DFT results

rutile hafnia, initial structure: rutile
functional: r2SCAN
D_calc: 9.397 g/cm^3
⟨dNN⟩: 2.079 angstrom
cell length a: 4.817 angstrom
unit-cell parameter c: 3.206 angstrom
shortest Hf nearest-neighbor distance: 2.079 angstrom
experiment: HfO2 (phase not stated): density 10.108 g/cm³ (X-ray diffraction)

ZrTaN2 in P-6m2
functional: LDA
D_calc: 11.46 g/cm^3
⟨dNN⟩: 2.202 angstrom
cell length a: 3.021 angstrom
unit-cell parameter c: 5.505 angstrom
mean bond length between the Zr site and its 6 nearest neighbours: 2.264 angstrom

YScBN3 in Imm2
functional: PBEsol
D_calc: 4.462 g/cm^3
⟨dNN⟩: 1.918 angstrom
cell length a: 3.118 angstrom
unit-cell parameter b: 3.758 angstrom
unit-cell parameter c: 11.86 angstrom
mean bond length between the B site and its 6 nearest neighbours: 2.105 angstrom

Ir2NiSi6 in I4/mmm
functional: PBEsol
D_calc: 7.793 g/cm^3
⟨dNN⟩: 2.398 angstrom
cell length a: 3.934 angstrom
unit-cell parameter c: 16.84 angstrom
mean bond length between the Ir site and its 8 nearest neighbours: 2.447 angstrom

Al3In in Pm-3m
functional: PBE
D_calc: 4.238 g/cm^3
⟨dNN⟩: 3.004 angstrom
cell length a: 4.249 angstrom
mean bond length between the In site and its 12 nearest neighbours: 3.004 angstrom

vacancy-ordered double perovskite rubidium hexachlorostannate
functional: PBE
D_calc: 2.928 g/cm^3
⟨dNN⟩: 2.745 angstrom
cell length a: 10.45 angstrom
mean bond length between the Rb site and its 12 nearest neighbours: 3.696 angstrom
experiment: a = 10.137 Å (cubic, 293 K, X-ray diffraction)

GeSiN2O in Cc, Cc atomic arrangement with 71% mixed pairs
functional: PBEsol
D_calc: 3.729 g/cm^3
⟨dNN⟩: 1.699 angstrom

Sr2ZrNbO6 in P4/mmm
functional: PBE
D_calc: 5.409 g/cm^3
⟨dNN⟩: 2.213 angstrom
cell length a: 4.118 angstrom
unit-cell parameter c: 8.243 angstrom
mean bond length between the Nb site and its 6 nearest neighbours: 2.044 angstrom

AgAl5Se8 in F-43m, -1.5% isotropic strain within the (001) plane
functional: PBE
D_calc: 4.647 g/cm^3
⟨dNN⟩: 2.500 angstrom
shortest Se nearest-neighbour distance: 2.496 angstrom
distance from Se to its farthest first-shell neighbor: 2.776 angstrom
strain perpendicular to the (001) plane: 2.423 %

hexagonal gadolinia in P-3m1
functional: PBEsol
D_calc: 8.692 g/cm^3
⟨dNN⟩: 2.297 angstrom
cell length a: 3.702 angstrom
unit-cell parameter c: 5.835 angstrom
shortest Gd nearest-neighbor distance: 2.227 angstrom
experiment: Gd2O3 (phase not stated): density 7.41 g/cm³ (theoretical (fully dense))

KHg3O2 in Pmma
functional: PBE+D3(BJ)
D_calc: 7.025 g/cm^3
⟨dNN⟩: 2.375 angstrom
cell length a: 8.022 angstrom
unit-cell parameter c: 5.801 angstrom
mean bond length between the K site and its 2 nearest neighbours: 2.517 angstrom

KLaTi2O6 in P4/mmm
functional: r2SCAN
D_calc: 5.149 g/cm^3
⟨dNN⟩: 2.098 angstrom
cell length a: 3.901 angstrom
unit-cell parameter c: 7.834 angstrom
mean bond length between the Ti site and its 6 nearest neighbours: 1.961 angstrom

Sr2TiHfO6 in I4/m
functional: PBEsol
D_calc: 6.551 g/cm^3
⟨dNN⟩: 2.098 angstrom
cell length a: 5.601 angstrom
unit-cell parameter c: 8.042 angstrom
mean bond length between the Hf site and its 6 nearest neighbours: 2.058 angstrom

cubic lanthanum oxyfluoride in F-43m
functional: PBEsol
D_calc: 6.271 g/cm^3
⟨dNN⟩: 2.464 angstrom
cell length a: 5.690 angstrom
shortest La nearest-neighbor distance: 2.464 angstrom
experiment: LaOF (CaF2 type, Fm-3m): density 6 g/cm³ (X-ray density from lattice constants, X-ray diffraction)

MgZn2O3 in P3m1, P3m1 atomic arrangement with 17% mixed pairs
functional: PBE
D_calc: 4.559 g/cm^3
⟨dNN⟩: 1.998 angstrom
cell length a: 3.294 angstrom
unit-cell parameter c: 15.74 angstrom

dhcp palladium
functional: PBEsol
D_calc: 12.07 g/cm^3
⟨dNN⟩: 2.737 angstrom
cell length a: 2.737 angstrom
unit-cell parameter c: 9.028 angstrom
shortest Pd nearest-neighbor distance: 2.737 angstrom
experiment: Pd (Fm-3m): density 12 g/cm³ (at STP)

lead telluride in Cmcm
functional: rev-vdW-DF2
D_calc: 8.189 g/cm^3
⟨dNN⟩: 3.042 angstrom
cell length a: 4.524 angstrom
unit-cell parameter b: 12.66 angstrom
unit-cell parameter c: 4.741 angstrom
mean bond length between the Te site and its 5 nearest neighbours: 3.230 angstrom
experiment: PbTe (Fm-3m): density 8.16 g/cm³ (300 K)

tungsten trisulfide in P4/nmm
functional: PBE
D_calc: 3.564 g/cm^3
⟨dNN⟩: 2.225 angstrom
cell length a: 6.350 angstrom
shortest W nearest-neighbor distance: 2.126 angstrom

B2 RuTi in Pm-3m
functional: PBE
D_calc: 8.452 g/cm^3
⟨dNN⟩: 2.669 angstrom
cell length a: 3.082 angstrom
mean bond length between the Ti site and its 8 nearest neighbours: 2.669 angstrom
experiment: a = 3.06 Å

delafossite platinum cobaltate
functional: PBEsol
D_calc: 11.04 g/cm^3
⟨dNN⟩: 2.063 angstrom
cell length a: 2.699 angstrom
unit-cell parameter c: 20.45 angstrom
mean bond length between the Pt site and its 6 nearest neighbours: 2.699 angstrom
experiment: a = 2.82, c = 17.8 Å (delafossite)

AsGe2BiSe5 in P3m1
functional: rev-vdW-DF2
D_calc: 6.133 g/cm^3
⟨dNN⟩: 2.715 angstrom
cell length a: 3.945 angstrom
unit-cell parameter c: 16.55 angstrom
mean bond length between the As site and its 6 nearest neighbours: 2.761 angstrom

TaWSe4 in P-3m1
functional: r2SCAN+D3(BJ)
D_calc: 8.822 g/cm^3
⟨dNN⟩: 2.561 angstrom
cell length a: 3.376 angstrom
unit-cell parameter c: 25.96 angstrom
mean bond length between the Ta site and its 6 nearest neighbours: 2.576 angstrom
experiment: W0.50Ta0.50Se2 (alloy, CdCl2 type, R-3m): density 8.999 g/cm³ (powder, X-ray density)

GeSi9 in R3m
functional: PBE
D_calc: 2.605 g/cm^3
⟨dNN⟩: 2.371 angstrom
cell length a: 3.886 angstrom
unit-cell parameter c: 47.58 angstrom
mean bond length between the Ge site and its 4 nearest neighbours: 2.402 angstrom

As2S2Te in I4_1md
functional: r2SCAN+D3(BJ)
D_calc: 4.110 g/cm^3
⟨dNN⟩: 2.356 angstrom
cell length a: 6.371 angstrom
unit-cell parameter c: 13.60 angstrom
mean bond length between the As site and its 2 nearest neighbours: 2.265 angstrom

Sr2TiSnO6 in Pmm2
functional: PBEsol
D_calc: 5.749 g/cm^3
⟨dNN⟩: 2.097 angstrom
cell length a: 3.983 angstrom
unit-cell parameter b: 7.929 angstrom
unit-cell parameter c: 4.004 angstrom
mean bond length between the Sr site and its 8 nearest neighbours: 2.780 angstrom

GeSi3O8 in P312
functional: PBEsol
D_calc: 2.414 g/cm^3
⟨dNN⟩: 1.631 angstrom
cell length a: 5.084 angstrom
unit-cell parameter c: 17.51 angstrom

HfCrN2 in P-3m1
functional: PBEsol
D_calc: 10.39 g/cm^3
⟨dNN⟩: 2.147 angstrom
cell length a: 3.011 angstrom
unit-cell parameter c: 5.262 angstrom
mean bond length between the Cr site and its 6 nearest neighbours: 2.111 angstrom

K5LiSe3 in P-62m
functional: r2SCAN
D_calc: 2.297 g/cm^3
⟨dNN⟩: 2.933 angstrom
cell length a: 8.734 angstrom
unit-cell parameter c: 4.806 angstrom
mean bond length between the Li site and its 3 nearest neighbours: 2.483 angstrom

Sb2OSeTe in R3m
functional: PBE+D3(BJ)
D_calc: 6.674 g/cm^3
⟨dNN⟩: 2.685 angstrom
cell length a: 3.890 angstrom
unit-cell parameter c: 26.55 angstrom
avg. 1NN shell distance (Sb site): 2.728 angstrom

B2 ScRu in Pm-3m, uniaxial strain ε = +3% along [110]
functional: PBEsol
D_calc: 7.542 g/cm^3
⟨dNN⟩: 2.715 angstrom
shortest Ru nearest-neighbour distance: 2.715 angstrom
distance from Ru to its farthest first-shell neighbor: 2.794 angstrom
mean strain normal to the load axis: -0.958 %
experiment: unstrained ScRu (B2, Pm-3m): density 7.4 g/cm³

Sn4PbGe3 in P3m1
functional: PBE
D_calc: 5.800 g/cm^3
⟨dNN⟩: 2.714 angstrom
cell length a: 4.471 angstrom
unit-cell parameter c: 14.88 angstrom
mean bond length between the Pb site and its 4 nearest neighbours: 2.846 angstrom

rock-salt silver(I) fluoride
functional: PBEsol
D_calc: 7.212 g/cm^3
⟨dNN⟩: 2.444 angstrom
cell length a: 4.889 angstrom
mean bond length between the Ag site and its 6 nearest neighbours: 2.444 angstrom
experiment: density 7.076 g/cm³ (293 K), a = 4.92 Å (cF8)